1. ordered Mg₀.₈Zn₀.₂O (C2/m, No. 12): MACE-MPA-0 (machine-learned potential) shear modulus (Hill average) 99.84 GPa, Young's modulus (Hill average) 245.7 GPa, Poisson's ratio (Hill average) 0.231, longitudinal speed of sound in a polycrystal 8.302 km/s, transverse speed of sound in a polycrystal 4.913 km/s, elastic Debye temperature 758.7 K
2. beryllium aluminum oxide BeAl₂O₄ (P2₁/m, No. 11): MACE-MPA-0 (machine-learned potential) shear modulus (Hill average) 67.77 GPa, Young's modulus (Hill average) 177.7 GPa, highest zone-centre vibration of the computed cell 874.3 cm⁻¹, Poisson's ratio (Hill average) 0.311, longitudinal speed of sound in a polycrystal 9.347 km/s, transverse speed of sound in a polycrystal 4.894 km/s; vs experiment: BeAl2O4 (chrysoberyl): shear modulus = 160 GPa (single crystal, 298 K, isotropic aggregate value); BeAl2O4 (Pnma): Poisson's ratio = 0.3, transverse speed of sound = 6.56 km/s (single crystal, aggregate average of measured single-crystal elastic constants); BeAl2O4 (alexandrite, Pnma): Young's modulus = 451 GPa; BeAl2O4 (olivine, Pnma): longitudinal speed of sound = 11.011 km/s (298 K, Hill average from single-crystal constants, ultrasonic pulse)
3. barium lead zirconium oxide BaPbZr₂O₆ (Pmm2, No. 25): BLYP shear modulus (Hill average) 58.71 GPa, Young's modulus (Hill average) 149.9 GPa
4. tantalum aluminum carbide Ta₅Al₂C₃ (R3̄m, No. 166): PET-OMat-S (machine-learned potential) shear modulus (Hill average) 124.5 GPa, Young's modulus (Hill average) 310.6 GPa, elastic constant C11 354.6 GPa, elastic constant C12 111.8 GPa, elastic constant C13 145.0 GPa, elastic constant C33 329.2 GPa
5. AgPt intermetallic (P4/mmm, No. 123): PET-OMAD-S (machine-learned potential) shear modulus (Hill average) 56.88 GPa, Young's modulus (Hill average) 154.5 GPa, Poisson's ratio (Hill average) 0.358, longitudinal speed of sound in a polycrystal 4.000 km/s, transverse speed of sound in a polycrystal 1.882 km/s, elastic Debye temperature 252.0 K
6. Mg₄AsCl₅ (P6̄2m, No. 189): r²SCAN shear modulus (Hill average) 11.30 GPa, Young's modulus (Hill average) 30.76 GPa, elastic constant C11 49.22 GPa, elastic constant C12 40.84 GPa, elastic constant C13 15.60 GPa, elastic constant C33 90.78 GPa
7. face-centered cubic Ag: PET-OMAD-S (machine-learned potential) shear modulus (Hill average) 40.63 GPa, Young's modulus (Hill average) 108.8 GPa, elastic constant C11 148.2 GPa, elastic constant C12 94.60 GPa, elastic constant C44 53.71 GPa; vs experiment: shear modulus = 30.3 GPa (293 K, isotropic aggregate), Young's modulus = 83 GPa (polycrystal, annealed, commercial purity), C11 = 124 GPa (fcc, 298 K), C12 = 93.4 GPa (A1, single crystal, 298 K, adiabatic), C44 = 46.1 GPa (A1, single crystal, 298 K, adiabatic)
8. TaNb₂Si₉C₁₂ (P31m, No. 157): SevenNet-l3i5 (machine-learned potential) shear modulus (Hill average) 89.87 GPa, Young's modulus (Hill average) 233.2 GPa, highest zone-centre vibration of the computed cell 814.3 cm⁻¹, energy of mixing from TaSi3C4 and NbSi3C4 in the P3m1 structure -0.755 meV/atom, Poisson's ratio (Hill average) 0.298, longitudinal speed of sound in a polycrystal 8.186 km/s
9. ordered In₀.₅Ga₀.₅S (R3m, No. 160): PET-OMAD-S+D3(BJ) (machine-learned potential) shear modulus (Hill average) 22.00 GPa, Young's modulus (Hill average) 55.63 GPa, elastic constant C11 93.47 GPa, elastic constant C12 33.16 GPa, elastic constant C13 17.75 GPa, elastic constant C33 51.22 GPa
10. CaSn3Se2S2 (P4/mmm): GGA-PBE shear modulus (Hill average) 28.99 GPa, Young's modulus (Hill average) 73.41 GPa
11. Ni₆Cd₂HgPb₃ intermetallic (P6̄m2, No. 187): PET-OMat-S (machine-learned potential) shear modulus (Hill average) 39.03 GPa, Young's modulus (Hill average) 102.9 GPa, elastic constant C11 158.8 GPa, elastic constant C12 75.17 GPa, elastic constant C13 55.85 GPa, elastic constant C33 157.6 GPa
12. iron indium antimonide Fe₂InSb (P2₁, No. 4): PET-OMat-S (machine-learned potential) shear modulus (Hill average) 19.07 GPa, Young's modulus (Hill average) 51.83 GPa, Poisson's ratio (Hill average) 0.359, longitudinal speed of sound in a polycrystal 3.247 km/s, transverse speed of sound in a polycrystal 1.523 km/s, elastic Debye temperature 196.3 K